When Ta2CrC3 (Immm) is calculated with GGA-PBEsol, the volume per atom is 10 A^3/atom. We ran GGA-PBEsol on ordered Sc0.75Al0.25N (R-3m) and found that its volume per atom is 10 A^3/atom. We ran GGA-PBE on WPtSi (Amm2) and found that its ρ_calc is 15.01 g/cm3, its average distance from each atom to its closest neighbor is 2.470 Å, its unit-cell parameter a is 7.837 Å, its unit-cell edge length b is 5.151 Å, its c lattice constant is 8.921 Å and its average distance from the Pt site to its first coordination shell is 2.690 Å. We ran GGA-PBEsol on CsYCdSe3 (Cmcm) and found that its volume per atom is 31 A^3/atom. Experimentally, it has a volume of 30.91 Å³/atom (153 K, diffraction). When LiAgB2 (P-6m2) (6 GPa) is calculated with GGA-PBE, the unit-cell parameter a is 4.043 Å, the c lattice constant is 3.129 Å, the ρ_calc is 5.114 g/cm3 and the average distance from each atom to its closest neighbor is 1.950 Å. We ran GGA-PBEsol on NaAuRe2O8 (I-4) (4.5 GPa) and found that its conduction-band effective mass is 0.73 m_e. When Mg3Au3GaSb (R3m) is calculated with MACE-MPA-0 (machine-learned potential), the heat of formation is -0.3 eV per atom. We ran rev-vdW-DF2 on GeSi3O8 (P2/m) (-3.6% uniaxial strain along [100], other dimensions held) and found that its E(ε) − E(0) is 14.17 meV/atom and its uniaxial stress (tension positive) is -14.86 GPa. When ordered Zr0.5Ti0.5Ge (Amm2) (+1.5% [100] uniaxial strain) is calculated with GGA-PBE, the distance from Ge to its farthest first-shell neighbor is 3.246 Å and the mean strain normal to the load axis is -0.643 %. When rock-salt AgCl (Fm-3m) (-1.5% [110] uniaxial strain) is calculated with MACE-MPA-0+D3(BJ) (machine-learned potential), the E(ε) − E(0) is 0.216 meV/atom and the uniaxial stress (tension positive) is -0.219 GPa. When layered LiNiO2 (R-3m) (+0.75% (0001) biaxial strain) is calculated with GGA-PBE, the mean Fermi velocity ⟨v_F⟩ is 1.531 10⁵ m/s, the DOS spin polarization near E_F is 99.95 %, the highest spin moment of any atom is 0.767 μB, the E(ε) − E(0) is 0.843 meV/atom and the mean in-plane stress σ_∥ (positive = tensile) is 2.438 GPa. We ran GGA-PBEsol on AgCuAl (P3m1) (+1.2% uniaxial strain along [0001]) and found that its volume per atom is 15 A^3/atom. When ordered Cd0.5Zn0.5S (P3m1) (under biaxial strain of +4.5% in the (0001) plane, other dimensions fixed) is calculated with GGA-PBE (remark: doubtful), the ⟨ε_∞⟩ is 6.263 and the directionally averaged long-wavelength refractive index is 2.503. We ran GGA-PBE on HfSiO4 (P-3m1) and found that its computed band gap E_g is 3.9 eV. Measurements on HfSiO4 (amorphous) find a band gap of 6.0 eV. When W4Mo3 (Fmmm) (+1% biaxial strain in the (001) plane) is calculated with LAK, the volume per atom is 17 A^3/atom. We ran AM05 on NiAgCuIn (Pmmm) and found that its D(E) averaged from about 0.2 eV below to about 0.2 eV above E_F is 0.422 states/eV per atom and its mean Fermi velocity ⟨v_F⟩ is 6.410 10⁵ m/s. When ordered AlAs0.25Sb0.75 (Cm) (-1.5% (010) biaxial strain) is calculated with PBE0, the computed smallest valence-to-conduction band gap at the same k-point is 2.034 eV. When a 2D sheet of TaSTe (under an in-plane biaxial strain of +4%) is calculated with GGA-PBEsol, the D(E) averaged from about 0.2 eV below to about 0.2 eV above E_F is 0.803 states/eV per atom, the E(ε) − E(0) is 32.99 meV/atom and the average in-plane stress (tensile positive) is 3.465 N/m. We ran MACE-MPA-0 (machine-learned potential) on TaCr4CN4 (P3m1) and found that its volume per atom is 9 A^3/atom. We ran r²SCAN on GeSi3C3Sn (Cm) and found that its volume per atom is 14 A^3/atom. When ordered GeS0.5Se0.5 (Amm2) is calculated with LDA (remark: without LO-TO splitting), the highest Γ-point phonon frequency is 286 1/cm. We ran GGA-PBE on Ta6Co16GeSi6 (Fm-3m) and found that its computed band gap on the k-point mesh, which may exceed the true gap (0 if below 0.1 eV) is 0.00 eV. When NaCo5O3F5 (Cm) (-3% [010] uniaxial strain) is calculated with GGA-PBE (remark: not the ground state), the magnetic moment per atom is 1.1 Bohr magnetons per atom. We ran PBE+D3(BJ) on hexagonal Li3Sb (P6_3/mmc) and found that its conduction-band effective mass is 0.25 m_e. When GaAl2N3 (C222) (+3% (100) biaxial strain) is calculated with GLLB-SC, the conduction-band effective mass is 0.27 m_e. When TiSi (Cmmm) (-0.8% (010) biaxial strain) is calculated with AM05, the D(E) averaged from about 0.2 eV below to about 0.2 eV above E_F is 0.545 states/eV per atom, the E(ε) − E(0) is 1.809 meV/atom and the mean in-plane stress σ_∥ (positive = tensile) is -2.082 GPa. We ran PBE+D3(BJ) on AgInSn (I4mm) and found that its computed band gap E_g is 0.0 eV. When ordered Sn0.5Ge0.5Se0.5Te0.5 (R3m) (+2.25% shear, axes [0001] and [1-100]) is calculated with GGA-PBE, the hole eff. mass (directional harmonic avg.) is 0.129 m_e, the E(ε) − E(0) is 1.134 meV/atom and the stress in shear is 0.587 GPa. When In8P7As (R3) is calculated with GGA-PBEsol, the ρ_calc is 5.381 g/cm3, the average distance from each atom to its closest neighbor is 2.539 Å, the unit-cell parameter a is 10.19 Å, the c lattice constant is 12.46 Å and the average distance from the In site to its 4 nearest neighbors is 2.581 Å. When VCo2Pb (Fm-3m) is calculated with r²SCAN, the magnetic moment per atom is 0.7 Bohr magnetons per atom. When Cs2AuBiI6 (P4/mmm) (in the Cs2AuInI6 lattice) is calculated with r²SCAN (remark: doubtful), the D(E) averaged from about 0.2 eV below to about 0.2 eV above E_F is 0.144 states/eV per atom. We ran PET-OMat-S (machine-learned potential) on InSb5Al2N8 (I-4m2) and found that its lowest Γ-point phonon frequency excluding acoustic modes (imaginary reported as negative) is -249.5 1/cm.